Calculated properties

Mg3P2 [P-3m1]
functional: SevenNet-l3i5 (machine-learned potential)
volume per atom: 20 A^3/atom
experiment: Mg3P2 (Pn-3m): volume = 20.75 Å³/atom (diffraction)

orthorhombic SSeI4 [Cmmm], at 2 gigapascals
functional: PBE0@PBE
computed band gap: 1.6 eV

cubic cesium calcium hydride (CsCaH3) [Pm-3m], +1% (111) biaxial strain
functional: LDA
a: 4.491 Å
ρ: 3.227 g/cm3
⟨d_NN⟩: 2.428 Å
shortest center-to-vertex distance in the H coordination polyhedron: 2.246 Å
longest H–X distance (X = first-shell neighbor): 2.246 Å
ε_zz (z normal to the (111) plane): -0.496 %
experiment: unstrained CsCaH3 (Pm-3m): a = 4.617 Å (powder diffraction)

trigonal PdCo2 [P-3m1], -2% (0001) biaxial strain
functional: PBEsol
remark: without LO-TO splitting
ω_max(Γ): 298 cm⁻¹

Hf2ZrS6, sheet, +2% biaxial strain in its plane
functional: SCAN
m_h* (harmonic average over directions): 0.273 m_e

ScInGaN3 [C2/m]
functional: PBEsol
remark: doubtful: it includes the strain energy of another functional's geometry
energy relative to the Imm2 ordering: -7.376 meV per atom

cubic Rh3La4 [I-43d], +1.5% (110) biaxial strain
functional: revPBE
D(E) averaged from about 0.4 eV below to about 0.4 eV above E_F: 0.585 states/eV per atom

tetragonal ordered Hf0.25Ti0.75O2 [P-4m2]
functional: MACE-MPA-0 (machine-learned potential)
volume per atom: 11 A^3/atom